Computed values

mBEEF gives NiRu (Pm-3m) a V/N of 12 Å³/atom. r2SCAN+D3(BJ) predicts that MgGe2ZnO4 (Pmm2) has a V/N of 12 Å³/atom. r2SCAN+rVV10 predicts that InCoGaF6 (C2) has a V/N of 16 Å³/atom. r2SCAN+D3(BJ)-ATM+SOC gives MoAl4 (I4/m) a V/N of 15 Å³/atom. mBEEF gives CsNbO3 (R3m) a V/N of 16 Å³/atom. In experiments on CsNbO3 (P21/c), the volume is 18.67 Å³/atom (diffraction). DFT-r2SCAN predicts that AuNi2InSn4 (P-3m1) (-0.5% biaxial strain in the (11-20) plane) has a V/N of 21 Å³/atom. PET-OMAD-S (machine-learned potential) predicts that ordered Cs0.5Na0.5Br (P4/nmm) (under biaxial strain of -1.5% in the (001) plane) has a V/N of 37 Å³/atom. DFT-PBEsol gives HfTiGe (P-62m) a V/N of 17 Å³/atom. MS-PBEl gives NiPdSi (P4/nmm) a V/N of 12 Å³/atom. PET-OMAD-S (machine-learned potential) gives In5SbAs4 (I4/mmm) a V/N of 24 Å³/atom. DFT-HSE06 predicts that Lu3PdNi2 (P4/mmm) (+1% biaxial strain in the (100) plane) has a V/N of 19 Å³/atom. MS1 gives Ti4AuAsP2 (P-6m2) a V/N of 17 Å³/atom. MACE-MPA-0 (machine-learned potential) gives TaTiN (P4/nmm) a V/N of 13 Å³/atom. HSEsol gives Hf6ZnBi2 (P-62m) a V/N of 21 Å³/atom. PET-OMAD-S (machine-learned potential) predicts that Ba3Au4In2 (C2/m) (uniaxial strain ∥ [010]: -0.8%) has a V/N of 28 Å³/atom. rMS-RPBEl predicts that Re3Pt (Pm-3m) has a V/N of 14 Å³/atom. MACE-MPA-0 (machine-learned potential) gives scheelite-type LaAsO4 a V/N of 14 Å³/atom. PET-OMat-S (machine-learned potential) predicts that NaBa2Fe2N3 (C2/c) has a V/N of 18 Å³/atom. PET-MAD-S 1.6 (machine-learned potential) gives SrCaY4O8 (F-43m) (under biaxial strain of -1.6% in the (001) plane) a V/N of 16 Å³/atom. r2SCAN+D3(BJ) predicts that C10H8N2O2S (P-1) has a V/N of 10 Å³/atom. As measured, C10H8N2O2S (P-1) has a volume of 10.55 Å³/atom (100 K, diffraction). DFT-HSE06 gives Mn4C2PSe (P-6m2) (remark: doubtful) a V/N of 13 Å³/atom. HSE06+D3(BJ) predicts that C7H3F2Bi (P21/m) has a V/N of 13 Å³/atom. DFT-PBEsol gives Fe2CoCuB4 (Imm2) (uniaxial strain ∥ [100]: -2.4%) a V/N of 8 Å³/atom. Stillinger-Weber (force field) predicts that Zn3STe2 (P3m1) (uniaxial strain ∥ [1-100]: -0.5%) has a V/N of 25 Å³/atom.